| Crystal | Space group | Case | Method | Result | measured |
|---|---|---|---|---|---|
| TlCaI$_{3}$ | Cmcm | - | optB86b-vdW | volume 38.9 Å³ per atom | - |
| CrSi2-type NbGe$_{2}$ | - | - | a learned potential, quasi-harmonic to first order, on a structure that the potential relaxed and DFT didn't | thermal expansion along c at 300 K by a learned potential 9.5 10⁻⁶/K | - |
| GaSbO$_{4}$ | I4$_{1}$md | - | r²SCAN | calculated band gap 1.73 eV | - |
| Na$_{5}$Al$_{3}$F$_{14}$ | P4/mnc | - | HSE | calculated least direct gap 9.21 eV | - |
| CuGa$_{2}$O$_{4}$ | P$\bar{1}$ | - | r²SCAN | largest atomic moment 0.64 μB; magnetisation 0.00 T; lead of parallel spins over the best other order -19.5 meV per magnetic atom | - |
| MgSc2Te4 | Fd-3m | - | HSE | calculated band gap 1.13 eV | - |
| Ca$_{2}$Bi$_{5}$Sb | P4/mmm | - | r²SCAN, for the best-conducting or the mean polarisation | energy of the lowest plasmon for the best-conducting or the mean polarisation 13.47 eV | - |
| Na$_{2}$BaMg(PO$_{4}$)$_{2}$ | P$\bar{3}$m1 | - | HSE | electronic permittivity 2.61; lowest optical vibration at Γ -105 cm⁻¹; highest vibration at Γ, with the longitudinal shift 1170 cm⁻¹ | - |
| Ti$_{2}$NbO$_{2}$N$_{3}$ | Cmc2$_{1}$ | - | r²SCAN | electronic permittivity 9.40; lowest optical vibration at Γ 109 cm⁻¹; highest vibration at Γ, with the longitudinal shift 847 cm⁻¹; lowest polar vibration 127 cm⁻¹; static birefringence 4.30 | - |
| Sc$_{2}$InN | P6$_{3}$/mmc | - | GGA-PBEsol | density 5.43 g/cm³; states at Fermi level 0.57 per eV per atom | - |
| 3R-TaSe$_{2}$ | - | - | r²SCAN+rVV10 | volume 22.4 Å³ per atom | TaSe2 (P63/mmc): volume 21.58 Å³/atom (diffraction) |
| CdGeN2 | P41212 | - | r²SCAN, of the electrons alone, at long wavelengths | refractive index 2.443; birefringence 0.070 | - |
| CH$_{2}$N$_{2}$ | P2$_{1}$ | - | r²SCAN | static permittivity 8.3 | - |
| NaSrBi | P6$_{3}$/mmc | - | r²SCAN | energy of formation -0.85 eV per atom | - |
| 1T-HfS$_{2}$ | P$\bar{3}$m1 | - | r²SCAN+rVV10 | density 6.00 g/cm³; energy above competing phases -87 meV/atom; cohesive energy 6.09 eV/atom | density 6.03 g/cm³ |
| HfZr$_{2}$N$_{3}$ | R$\bar{3}$m | - | GGA-PBEsol | resistivity at 300 K of a square wire 8 nm wide 20.4 μΩ cm | - |
| Ba$_{4}$Hg$_{3}$ | I$\bar{4}$3d | - | GGA-PBE | energy of formation -0.41 eV per atom | - |
| LiEr$_{3}$SiS$_{7}$ | P6$_{3}$ | - | r²SCAN+rVV10 | static permittivity 14.9 | - |
| LaBi$_{2}$O$_{4}$Cl | P4/mmm | - | r²SCAN | density 7.62 g/cm³; cohesive energy 4.82 eV/atom | - |
| KMg$_{2}$Zn$_{2}$P$_{3}$ | R$\bar{3}$m | - | GGA-PBEsol | hole mass in the heaviest direction 4.01 mₑ; density-of-states mass of the holes 1.15 mₑ; holes' distance to the next band at their edge 0.00 eV; holes' least distance to the next band, among the states near their edge 0.00 eV; complexity factor of the electrons 2.8 | - |
| Pb2IBr2Cl | Pmc21 | - | r²SCAN+rVV10 | energy of formation -1.07 eV per atom | - |
| Ba$_{3}$Hf$_{3}$O$_{6}$(BO$_{3}$)$_{2}$ | P$\bar{6}$2m | - | r²SCAN | electronic permittivity 3.65; lowest optical vibration at Γ 60 cm⁻¹; highest vibration at Γ, with the longitudinal shift 1374 cm⁻¹; mean frequency of the polar vibrations 136 cm⁻¹ | - |
| TiPtSi | F-43m | temperature: 300 | Boltzmann equation in PET-MAD (on a structure that the potential relaxed and DFT didn't) | free path beyond which half of the heat is carried at 300 K by the Boltzmann equation in a learned potential 196.1 nm | - |
| Mg$_{6}$AuPb$_{2}$ | P$\bar{6}$2m | - | GGA-PBEsol | logarithmic mean energy of the phonons that couple 9.0 meV; London penetration depth without defects 49 nm; coherence length without defects 6014 nm; product of λ and the phonons' mean square energy 94 meV² | - |
| Cs$_{2}$CdTiSe$_{4}$ | Fddd | - | r²SCAN | net moment 0.00 μB per atom | - |
| LaCuC$_{2}$ | Amm2 | - | r²SCAN+rVV10 | volume 14.4 Å³ per atom | - |
| LaRh$_{2}$Si$_{2}$ | I4/mmm | - | r²SCAN | net moment 0.00 μB per atom | - |
| Sc$_{2}$Pt$_{3}$In | P$\bar{3}$m1 | - | r²SCAN | net moment 0.00 μB per atom | - |
| Sc$_{3}$AsO$_{6}$ | P$\bar{3}$ | - | r²SCAN+D4 | lowest optical vibration at Γ 23 cm⁻¹; highest vibration at Γ, with the longitudinal shift 785 cm⁻¹; least principal static permittivity 8.15 | - |
| LiNiSb | F$\bar{4}$3m | - | r²SCAN, for the best-conducting or the mean polarisation | energy of the lowest plasmon for the best-conducting or the mean polarisation 15.42 eV | - |
| Ti2MoH2 | I4/mmm | - | r²SCAN | energy of formation -0.31 eV per atom | - |
| Li3SrNi3N3 | Pmm2 | - | r²SCAN+rVV10 | volume 13.1 Å³ per atom | - |